First-principles data

- Fe (I4/mmm), +1.2% uniaxial strain along [001]: MACE-MPA-0 (machine-learned potential) mean atomic volume 10 Å³/atom; vs measured: unstrained Fe (Im-3m): volume 11.70 Å³/atom (8 K, diffraction)
- TaHfCN (Pmm2, orthorhombic): DFT (PBE) mean atomic volume 12 Å³/atom
- ZrI4 (P2/c): PET-OMAD-S+D3(BJ) (machine-learned potential) mean atomic volume 35 Å³/atom
- IrIn (Pm-3m, cubic), +1% (001) biaxial strain: PET-OMat-S (machine-learned potential) mean atomic volume 17 Å³/atom
- Sc2GaAlO6 (R3): DFT-LDA mean atomic volume 10 Å³/atom
- LaSc₂FeO₆ (R32, rhombohedral): DFT (PBE) mean atomic volume 13 Å³/atom
- KLaAu4O8 (I-4), +1% biaxial strain in the (001) plane: DFT (PBEsol) mean atomic volume 14 Å³/atom
- BaCaTi₂O₆ (P4/mmm, tetragonal), +1.5% (110) biaxial strain: rigid-ion Morse (force field) mean atomic volume 12 Å³/atom